MgPb<sub>5</sub>Se<sub>6</sub> in No. 155 | GGA-PBEsol | volume: 33.1 Å³/atom
GeSi<sub>5</sub>Sn<sub>6</sub> in No. 156, +0.75% biaxial strain in the (11-20) plane | GFN1-xTB (tight binding) | volume: 27.8 Å³/atom
Ag<sub>7</sub>F<sub>31</sub>Zr<sub>6</sub> in No. 148, -1% uniaxial strain along [11-20] | GGA-PBEsol | volume: 12.3 Å³/atom [measured: unstrained Ag7F31Zr6 (R-3): volume = 12.61 Å³/atom (diffraction)]
rock-salt calcium oxide, +2.4% uniaxial strain along [110] | GGA-PBEsol | volume: 13.7 Å³/atom [measured: unstrained CaO (Fm-3m): volume = 13.92 Å³/atom (300 K, diffraction)]